{"compound": "CaBi2O4", "space_group": "I4/mmm", "method": "r2SCAN", "net magnetic moment [μB/atom]": 0.0}
{"compound": "NaBeSi2P", "space_group": "P3m1", "method": "r2SCAN", "electronic permittivity": 9.47, "lowest optical vibration at Γ [cm⁻¹]": 72, "highest vibration at Γ, with the longitudinal shift [cm⁻¹]": 590, "polar coupling factor 1/ε∞ − 1/ε0": 0.0351}
{"compound": "La2YbTh2", "space_group": "R-3m", "method": "r2SCAN", "density [g/cm³]": 8.75, "energy above competing phases [meV/atom]": 25, "cohesive energy [eV/atom]": 4.34, "states at Fermi level [per eV per atom]": 1.05}
{"compound": "KVO3", "space_group": "P4mm", "method": "r2SCAN+rVV10", "volume [Å³/atom]": 13, "measured": "KVO3 (Pbcm): volume 15.87 Å³/atom (diffraction)"}
{"compound": "NaInS2", "space_group": "R-3m", "system": "temperature: 300, bands: hse06, carriers: holes, doping: 19", "method": "r2SCAN's bands fitted to HSE06's (with spin-orbit coupling)", "band gap of the bands used, in HSE06 with spin-orbit coupling [eV]": 2.80}
{"compound": "Tl2CdHfSe4", "space_group": "C2/c", "method": "r2SCAN+rVV10", "mean electron effective mass [m_e]": 0.49}
{"compound": "Na7TaAs4", "space_group": "P-43m", "method": "r2SCAN+rVV10", "remark": "without LO-TO splitting", "highest zone-center phonon frequency [cm-1]": 265}
{"compound": "Ca3AsBr3", "space_group": "Pm-3m", "method": "HSE06+D3", "formation energy [eV/atom]": -2.0}
{"compound": "GeIBr", "space_group": "Pmmn", "method": "optB86b-vdW", "net magnetic moment [μB/atom]": 0.0}
{"compound": "SrLa4Ti4O15", "space_group": "P-3c1", "method": "PBEsol", "shear modulus [GPa]": 82, "Young's modulus [GPa]": 213}
{"compound": "PbSnF4", "space_group": "P2/c", "method": "r2SCAN+rVV10", "net magnetic moment [μB/atom]": 0.0}
{"compound": "SrIrB", "space_group": "P-6m2", "method": "r2SCAN, from the optical spectrum", "plasma energy of the free electrons [eV]": 3.32}